[r²SCAN] WPtCuZn in F-43m: density = 14.81 g/cm³, mean distance to the nearest neighbour = 2.644 Å, lattice constant a = 6.107 Å, mean distance from the W site to its 8 nearest neighbours = 2.644 Å
[r²SCAN] Hf3TaC2N2 in P4/mmm: resistivity at 300 K = 27.5 μΩ cm
[GGA-PBEsol] CaBeSbH in P3m1: elastic constant C13 = 24.81 GPa, elastic constant C33 = 82.97 GPa, elastic constant C44 = 40.85 GPa, Poisson's ratio (Hill average) = 0.193, longitudinal speed of sound in a polycrystal = 5.177 km/s, transverse speed of sound in a polycrystal = 3.193 km/s
[HSE] MoW3O12 in Pm, -0.8% biaxial strain in the (001) plane (remark: doubtful: two programs disagree under PBEsol): calculated smallest direct gap = 2.761 eV
[GGA-PBEsol] InGa2P2Bi in Cm: shear modulus (Hill average) = 32.80 GPa, Young's modulus (Hill average) = 83.44 GPa, Poisson's ratio (Hill average) = 0.272, longitudinal speed of sound in a polycrystal = 4.255 km/s, transverse speed of sound in a polycrystal = 2.382 km/s, elastic Debye temperature = 269.4 K
[MACE-MPA-0 (machine-learned potential)] LaYBi2O4Se2 in Amm2: volume = 19.4 Å³ per atom
[r²SCAN+rVV10] SrZnW2O8 in I-4: calculated band gap = 3.16 eV
[HSE] Ag2CO3 in P21/m, at 12 GPa: calculated smallest direct gap = 2.781 eV
[r²SCAN0] LiMgAgTe2 in I-4m2: calculated smallest direct gap = 2.698 eV
[SCAN] AlPtS2 in R-3m (remark: doubtful: it includes the strain energy of another functional's geometry): formation energy = -0.66 eV per atom
[DFT-LDA] Na3WO3F3 in R3, -1.2% uniaxial strain along [0001]: volume = 12.5 Å³ per atom
[GGA-PBEsol] Be5NbO6 in C2/m (remark: without LO-TO splitting): highest zone-center phonon frequency = 999 cm⁻¹
[vdW-DF-cx] AgCuS in P63/mmc, on the lattice of NaCuS: density of states within about 0.2 eV of the Fermi level = 0.068 states/eV per atom
[GGA-PBEsol] Ga2Al4N3As3 in Pmm2: density of states within about 0.4 eV of the Fermi level = 0.075 states/eV per atom
[r²SCAN] Cu2CdSnSeTe3 in Cm, -3% uniaxial strain along [010]: longest distance from Se to its first shell of neighbours = 2.675 Å, mean transverse strain = 0.921 %
[HSE] Nb2VIr in Ama2: volume = 15.7 Å³ per atom
[GGA-PBEsol] Sr2HfZr2O8 in C2/m: mean electron effective mass = 1.33 electron masses
[PET-OMAD-S (machine-learned potential)] alpha-SrSi2: volume = 22.8 Å³ per atom [expt.: volume = 23.26 Å³/atom (diffraction)]
[GGA-PBEsol] RuTaCN in Amm2: calculated band gap = 0.00 eV
[MACE-MPA-0 (machine-learned potential)] YCuGa2Al4 in P4/mmm: volume = 17.8 Å³ per atom
[PET-OMAD-S (machine-learned potential)] ZrCuSn in P63mc, +0.5% biaxial strain in the (0001) plane (remark: without LO-TO splitting): highest zone-center phonon frequency = 211 cm⁻¹
[r²SCAN] GaAl3N3P in Amm2, -1% uniaxial strain along [010]: energy relative to the unstrained cell = 0.988 meV/atom, uniaxial stress, positive in tension = -2.401 GPa
[PET-OMAD-S (machine-learned potential)] Zr3TiTa4Si4 in Amm2: volume = 17.4 Å³ per atom
[DFT-LDA] Ag2Pt3Zn in P4/mmm: lowest optical phonon at the zone centre (negative if imaginary) = 56.49 cm⁻¹